DFT results

Calculations on a neutral H interstitial in PtAgBi2O6 [R3] (30-atom cell, from the pure elements) with OFR2 (remark: doubtful: it includes the strain energy of another functional's geometry) yield an energy of formation of -0.89 eV.

Calculations on Zn on the Al site (Zn_Al) (next to 4 As) in orthorhombic Al3As2Sb [Pmn2_1, #31] (2.78% Zn doping) with r2SCAN meta-GGA yield an a of 4.099 Å, a b-axis lattice constant of 12.45 Å, a lattice parameter c of 5.849 Å, a ⟨d⟩ from the doped site to its 4 NNs of 2.480 Å and a relative change in volume per atom of -0.201 %.

With GGA-PBEsol, we obtain for the neutral O interstitial (O_i) in trigonal sodium iron aluminum hydride NaFeAlH6 [P312, #149] (vs. pure elements, 72 atoms/cell) an energy of formation of -2.26 eV.

With HISS, we obtain for Pb on the vanadium site (Pb_V) in scheelite-type LuVO4 (1 in every 4 substituted) a theoretical maximum gap around the Fermi energy of 3.948 eV, a theoretical HOMO-LUMO energy gap ΔE_HL of 0.098 eV, a total spin moment per cell of 1 μB and a highest spin moment of any atom of 0.374 μB. Experiment gives undoped LuVO4 (I41/amd) a band gap of 3.79 eV (normal-incidence reflectance maximum).

With HSE06 hybrid DFT, we obtain for hexagonal Ti4C3Sb [P6_3/mmc, #194] a density of states N(E) averaged over approximately E_F ± 0.4 eV of 0.302 states/eV per atom.

With HSE06 hybrid DFT, we obtain for triclinic Rh8PbGe5Si2 [P1, #1] (near pair) a density of states N(E) averaged over approximately E_F ± 0.4 eV of 0.280 states/eV per atom.

With HISS+SOC, we obtain for orthorhombic hafnium nitride Hf2N(001) surface [Pnnm, #58] (film thickness 9.6 Å) a theoretical electronic band gap of 0.00 eV.

With HSE06 hybrid DFT, we obtain for monoclinic ordered Mg0.5Cd0.25Hg0.25Se(010) surface [Cm, #8] (film thickness 4.3 Å) an ionization potential (IP) of 6.54 eV.

Calculations on Pt substituting for Pd in La2FePdO6 [R-3] (1 in 4) with GGA-PBEsol (remark: not the ground state) yield a density of states N(E) averaged over approximately E_F ± 0.4 eV of 0.308 states/eV per atom, an electron spin polarization in an energy window around E_F of -54.74 %, a total spin moment per cell of 15.28 μB and a highest spin moment of any atom of 3.184 μB.

Calculations on a two-dimensional crystal of orthorhombic WTe2 (thickness 1 layer) with r2SCAN+rVV10 yield a formation energy per atom of -0.04 eV atom⁻¹.

With r2SCAN meta-GGA, we obtain for orthorhombic cobalt nickel palladium antimonide CoNi5PdSb [I2_12_12_1, #24] an average distance between Pd and its 12 nearest neighbours of 2.617 Å.

With r2SCAN meta-GGA, we obtain for the (10-10) surface of Sr2CdO3 [P-3m1] (9.2 Å film) a theoretical direct band gap of 1.915 eV.